{"formula": "alpha-quartz SiO2", "sg": "P3221", "case": "-4.5% biaxial strain in the (0001) plane, other dimensions held", "observed": "unstrained SiO2 (P42/mnm): optical gap = 8.75 eV (single crystal, 290 K, optical absorption threshold)", "xc": "DFT-PBEsol", "theoretical Eg (direct) [eV]": 6.127}
{"formula": "LiAgS2", "sg": "Pnnm", "case": "+1.5% uniaxial strain parallel to [001]", "xc": "PBE0", "theoretical Eg (direct) [eV]": 2.203}
{"formula": "Sc3AlN4", "sg": "Pmmm", "xc": "hybrid DFT (HSE06)", "theoretical Eg (direct) [eV]": 1.344}
{"formula": "BaGeCl4", "sg": "P4/nmm", "xc": "HSE06@PBE", "theoretical Eg (direct) [eV]": 3.965}
{"formula": "LiSrGaP2", "sg": "I-4m2", "case": "+2% uniaxial strain parallel to [110]", "xc": "GW (G0W0@PBE)", "theoretical Eg (direct) [eV]": 1.367}
{"formula": "InAlGa2O6", "sg": "Cm", "case": "+1.2% uniaxial strain along [100]", "xc": "r²SCAN0", "theoretical Eg (direct) [eV]": 5.079}
{"formula": "K2ClBr", "sg": "R-3m", "xc": "PBE0@PBE", "theoretical Eg (direct) [eV]": 6.616}
{"formula": "AsTaF8", "sg": "Cmmm", "case": "under 0.5 GPa", "xc": "PBE+D3(BJ)", "theoretical Eg (direct) [eV]": 2.777}
{"formula": "Mo4S3Te5", "sg": "Cm", "case": "-0.75% uniaxial strain parallel to [100]", "xc": "rev-vdW-DF2", "theoretical Eg (direct) [eV]": 0.288}
{"formula": "HfGeO4", "sg": "I-4m2", "xc": "WC", "theoretical Eg (direct) [eV]": 3.616}
{"formula": "alpha-MoO3", "sg": "Pnma", "observed": "MoO3 (orthorhombic alpha-MoO3, Pnma): smallest direct gap = 3.2 eV (nanostructure, diffuse reflectance spectroscopy)", "xc": "HSE06@PBE", "theoretical Eg (direct) [eV]": 4.269}
{"formula": "HgCdSeTe", "sg": "R3m", "xc": "hybrid DFT (HSE06)", "theoretical Eg (direct) [eV]": 0.416}
{"formula": "Cs2RbYCl6", "sg": "Fm-3m", "xc": "WC", "theoretical Eg (direct) [eV]": 5.151}
{"formula": "MoSTe", "sg": "Cm", "case": "+1.5% uniaxial strain parallel to [001]", "xc": "PBE0@PBE", "theoretical Eg (direct) [eV]": 2.050}
{"formula": "RbBr", "sg": "Pm-3m", "case": "+2% biaxial strain parallel to (001), zero out-of-plane strain", "observed": "unstrained RbBr (NaCl structure, Fm-3m): band gap = 7.2 eV", "xc": "PBEsol+D3(BJ)", "theoretical Eg (direct) [eV]": 4.213}
{"formula": "zinc blende SnC", "xc": "PBEsol+D3(BJ)", "theoretical Eg (direct) [eV]": 0.905}
{"formula": "GeSi2N4", "sg": "Pm", "xc": "HSE06@PBE", "theoretical Eg (direct) [eV]": 5.306}
{"formula": "Ba2SrTi3O9", "sg": "Pm", "case": "+2.4% biaxial strain parallel to (001), zero out-of-plane strain", "xc": "WC", "theoretical Eg (direct) [eV]": 2.483}
{"formula": "Ca2AsCl", "sg": "P3m1", "case": "-1.5% biaxial strain in the (0001) plane", "xc": "DFT (LDA)", "theoretical Eg (direct) [eV]": 1.504}
{"formula": "PbAl2SnO6", "sg": "I-42m", "case": "at 10 GPa", "xc": "DFT (r2SCAN)", "theoretical Eg (direct) [eV]": 1.693}
{"formula": "TlGaTe2", "case": "sheet, +0.75% uniaxial strain in its plane, at right angles to a shortest lattice vector", "xc": "DFT-PBE", "theoretical Eg (direct) [eV]": 0.662}
{"formula": "Al4B4N7P", "sg": "Pm", "xc": "DFT (LDA)", "theoretical Eg (direct) [eV]": 1.023}
{"formula": "La2YAlO6", "sg": "P4/mmm", "xc": "DFT (r2SCAN)", "theoretical Eg (direct) [eV]": 2.276}
{"formula": "ZnSiN2", "sg": "P3m1", "case": "under 6 GPa", "xc": "GW (G0W0@PBE)", "theoretical Eg (direct) [eV]": 1.970}